Computed values

Compound, Space group, System, Theory, Remark, Result, lab value
ZrN, P6₃/mmc, +0.5% uniaxial strain along [0001], DFT-r2SCAN, doubtful, Fermi velocity averaged over the Fermi surface 4.641 10⁵ m/s, -
ordered Hf₀.₂₅Zr₀.₇₅O₂, P4̄2m, -3% biaxial strain in the (110) plane, GW (G₀W₀@PBEsol), -, computed minimum direct energy gap 5.705 eV, -
beta-Fe₂PO₅, I4₁/amd, -1% biaxial strain in the (001) plane, DFT-PBEsol, -, density of electronic states g(E) within roughly 0.4 eV on either side of the Fermi level 0.279 states/eV per atom; largest local magnetic moment (spin contribution) 3.691 μ_B; strain energy E_s 2.175 meV atom⁻¹; average of the two in-plane principal stresses (tension taken as positive) -3.115 GPa, "unstrained Fe2PO5 (Pnma): ordered moment 4.22 μB (for Fe, the larger of two iron sites, at 12.1 K)"
WReS₃Se, P3m1, -, PBE+D3(BJ), -, volume 17.9 Å^3/atom, -
AgVTe₂, R3̄m, -, LDA (VWN), not the ground state, density of electronic states g(E) within roughly 0.2 eV on either side of the Fermi level 0.949 states/eV per atom; Fermi velocity averaged over the Fermi surface 1.691 10⁵ m/s; degree of spin polarisation around E_F 84.71 %; largest local magnetic moment (spin contribution) 1.962 μ_B, -
SrCoTeO₂, P4/mmm, -, DFT-PBE, -, volume 18.1 Å^3/atom, -
KAsO₂, Pbcm, +2% biaxial strain in the (100) plane, DFT-PBEsol, -, strain energy E_s 3.510 meV atom⁻¹; average of the two in-plane principal stresses (tension taken as positive) 1.705 GPa, -
Hf₃ZrCN₃, Pmm2, -, DFT (LDA), -, density of electronic states g(E) within roughly 0.2 eV on either side of the Fermi level 0.289 states/eV per atom, -
GeSSe, -, sheet, DFT-PBE, doubtful, electron affinity (EA) 5.54 eV, -
Au₃Pd₃Sn₂, Pm, -, DFT-PBE, -, volume 18.0 Å^3/atom, -
wurtzite BN, -, "+1.5% biaxial strain in the (10-10) plane, other dimensions held", DFT (LDA), -, strain energy E_s 8.493 meV atom⁻¹; average of the two in-plane principal stresses (tension taken as positive) 15.23 GPa, -
CuGaW₂O₈, P2, +0.75% biaxial strain in the (100) plane, DFT-PBEsol, -, cell length a 4.567 angstrom; cell parameter along the b axis 5.678 angstrom; cell parameter along the c axis 4.975 angstrom; crystallographic density D_x 8.095 g/cc; average nearest-neighbor distance ⟨d_NN⟩ 1.894 angstrom; shortest Cu–neighbor distance in the first coordination shell 2.055 angstrom, -
Sn2GeSiO8, Cmmm, -, DFT (LDA), -, CBM effective mass 0.23 m_e, -
MgCu₂O₃, P4mm, -, DFT (LDA), doubtful: it relaxed to a cell whose proportions differ from the given one's by over 8%, volume 10.1 Å^3/atom, MgCu2O3 (Pmmn): volume 9.94 Å³/atom (diffraction)
VMnP, P4/nmm, -, DFT-PBEsol, -, density of electronic states g(E) within roughly 0.2 eV on either side of the Fermi level 0.795 states/eV per atom; degree of spin polarisation around E_F -28.12 %; largest local magnetic moment (spin contribution) 1.459 μ_B, -
ZrCl₄, P2/c, at 3 GPa, DFT (LDA), -, volume 22.2 Å^3/atom, ZrCl4 (P2/c) at ambient pressure: volume 27.82 Å³/atom (diffraction)
Pt3PdSi4, Pm, +2.4% biaxial strain in the (100) plane, DFT-PBE, -, density of electronic states g(E) within roughly 0.2 eV on either side of the Fermi level 0.256 states/eV per atom; strain energy E_s 14.88 meV atom⁻¹; average of the two in-plane principal stresses (tension taken as positive) 5.976 GPa, -
Co₃RuSi₈, Pmmm, -, DFT-PBEsol, -, volume 13.1 Å^3/atom, -
ilmenite MgTiO₃, -, -, DFT-r2SCAN, -, volume 10.2 Å^3/atom, volume 10.26 Å³/atom (diffraction)
SmMn₂Si₂, I4/mmm, -3% biaxial strain in the (001) plane, DFT (LDA), -, magnetic moment per atom 1.69 μB/atom, -
LiTl, Fd3̄m, -, PET-MAD-S 1.6 (machine-learned potential), -, elastic stiffness c11 25.56 GPa; elastic stiffness c12 31.28 GPa; elastic stiffness c44 11.44 GPa, -
Hf₂SSe₂Te, P3m1, -, PBE+D3(BJ), -, volume 24.5 Å^3/atom, -
Ga3AlAsSb3, R3m, +3% biaxial strain in the (0001) plane, DFT-PBEsol, -, lattice strain perpendicular to the (0001) planes -1.433 %, -
Zn5S3SeTe, R3m, -, DFT (LDA), -, volume 21.0 Å^3/atom, -